DFT results

monoclinic Ba3Cu2Rb2S10Sb2 (space group C2/m, #12)
functional: r2SCAN+rVV10
total magnetic moment per atom: 0.00 μ_B/atom

cubic Ga2LiPd (space group Fm-3m, #225)
functional: GGA-PBE
total magnetic moment per atom: 0.00 μ_B/atom

rhombohedral CsLaS2 (space group R3m, #160)
functional: r2SCAN+rVV10
volumetric mass density: 4.31 g/cm³
signed distance to the hull of all other phases (positive above): 23 meV atom⁻¹
atomisation energy per atom: 4.95 eV atom⁻¹

orthorhombic BrClMn (space group Pmn2_1, #31)
functional: r2SCAN+U+rVV10
calculated smallest valence-to-conduction band separation at the same k-point: 3.68 eV

Hf3Zr5N (space group P3m1)
functional: r²SCAN
average volume per atom: 20.9 Å3/atom

tetragonal B5NaSi (space group P4mm, #99)
functional: r2SCAN+rVV10
volumetric mass density: 2.06 g/cm³
atomisation energy per atom: 5.39 eV atom⁻¹

Re2P (space group Pnma), no spin
functional: r²SCAN
average volume per atom: 13.6 Å3/atom
experiment: Re2P (Pnma): volume = 13.62 Å³/atom (diffraction)

tetragonal CsO6Sr2Tc (space group I-4, #82)
functional: r²SCAN
volumetric mass density: 5.36 g/cm³
atomisation energy per atom: 4.99 eV atom⁻¹

monoclinic MnNi3Si4Tb4 (space group Pm, #6)
functional: r²SCAN
remark: 4f moments left out
largest local moment: 3.49 μB
Js: 0.00 T
spin polarization ratio at the Fermi energy (absolute value): 0.0 %
energetic preference for ferromagnetism over the lowest-lying alternative ordering: -40 meV per magnetic atom

rhombohedral IrOs8Re (space group R3m, #160)
functional: r²SCAN
bulk modulus K: 421 GPa

KYGeS4 (space group P21)
functional: HSE
calculated smallest valence-to-conduction band separation at the same k-point: 3.56 eV
experiment: band gap = 3.15 eV

triclinic Cl5ScZr4 (space group P-1, #2)
functional: HSE
calculated energy band gap: 0.00 eV

rhombohedral MoN2Ti (space group R-3m, #166)
functional: GGA-PBE
average volume per atom: 9.8 Å3/atom

tetragonal BrFeMoO4 (space group P4/nmm, #129)
functional: r2SCAN+U+rVV10
largest local moment: 3.89 μB
Js: 0.00 T
energetic preference for ferromagnetism over the lowest-lying alternative ordering: -24 meV per magnetic atom

rhombohedral LuNbO6Sn2 (space group R3m, #160)
functional: HSE
calculated smallest valence-to-conduction band separation at the same k-point: 3.57 eV

orthorhombic RbI3 (rubidium triiodide) (space group Pnma, #62)
functional: r2SCAN+rVV10
average volume per atom: 42.8 Å3/atom

rhombohedral F12Na4Ni3 (space group R-3, #148)
functional: r2SCAN+U
remark: the magnetic order is undecided
total magnetic moment per atom: 0.21 μ_B/atom

trigonal Al2F9Mo (space group P-3m1, #164)
functional: r2SCAN+U
largest local moment: 1.74 μB
Js: 0.00 T
energetic preference for ferromagnetism over the lowest-lying alternative ordering: -1 meV per magnetic atom

tetragonal AsLiMn (space group P4/nmm, #129), transition: Néel
functional: PBE force theorem
paramagnetic Curie temperature θp (force theorem): -2871 K

orthorhombic O3Rb3Rh (space group Cmcm, #63)
functional: r²SCAN
total magnetic moment per atom: 0.00 μ_B/atom

orthorhombic Ca2OsSi2 (space group Immm, #71)
functional: r²SCAN
E_form: -0.51 eV atom⁻¹

LiFeO2 (space group Cccm)
functional: r²SCAN
calculated energy band gap: 1.34 eV

HfTi2Nb4P (space group Cmcm)
functional: r²SCAN
E_form: -0.44 eV atom⁻¹

I2O3 (space group Cmcm)
functional: r2SCAN+rVV10
average volume per atom: 19.3 Å3/atom

cubic BaS5Si2 (space group Fd-3m, #227)
functional: r²SCAN
total magnetic moment per atom: 0.00 μ_B/atom

orthorhombic AsCoO4 (space group Cmmm, #65), spin polarisation off
functional: r2SCAN+U
bulk modulus K: 262 GPa

LiAcGeO4 (space group I-4)
functional: r²SCAN
E_form: -2.68 eV atom⁻¹

monoclinic Cr2PbS4 (space group P2/m, #10)
functional: r2SCAN+rVV10
volumetric mass density: 5.00 g/cm³
atomisation energy per atom: 4.17 eV atom⁻¹
experiment: Cr2PbS4 (hexagonal): density = 4.756 g/cm³ (calculated from measured lattice parameters, X-ray density)

monoclinic MgN4Nb2 (space group Pm, #6)
functional: r²SCAN
total magnetic moment per atom: 0.00 μ_B/atom

MnHg (space group P4/mmm)
functional: r²SCAN
E_form: 0.04 eV atom⁻¹
experiment: MnHg (Pm-3m): formation enthalpy = -1 kcal/mol

CoFe3O6 (space group P-1)
functional: r2SCAN+U
Js: 0.12 T
energetic preference for ferromagnetism over the lowest-lying alternative ordering: -261 meV per magnetic atom

orthorhombic Cl6Ra2Sr (space group Immm, #71)
functional: r2SCAN+rVV10
calculated energy band gap: 5.64 eV